Simulation summary

NpCuPO in P4/nmm, +2.4% [001] uniaxial strain / PBEsol+SOC / magnetic moment 0.67 μB per atom
MnPdO4 in P2_1/c / GGA-PBEsol / magnetic moment 0.00 μB per atom
VI3 in C2/m / GGA-PBEsol / magnetic moment 0.50 μB per atom; vs lab value: VI3 (R-3): saturation moment per atom 0.3 μB (magnetization)
RhCo6Al in P-6m2 / vdW-DF2 / magnetic moment 1.14 μB per atom
Mn8CoNi3Al4 in P-43m / r²SCAN (remark: doubtful: the cells may be in different spin or electronic states, so their differences needn't come from the stated change) / magnetic moment 1.81 μB per atom
NiRh7Pd2 in C2, (001) biaxial strain, ε_∥ = +1.6%, ε_⊥ = 0 / HSE / magnetic moment 1.16 μB per atom
BaSrCo4O8 in P-3, +3% [0001] uniaxial strain / BLYP / magnetic moment 0.00 μB per atom
VNi in Pm-3m / rev-vdW-DF2 / magnetic moment 0.57 μB per atom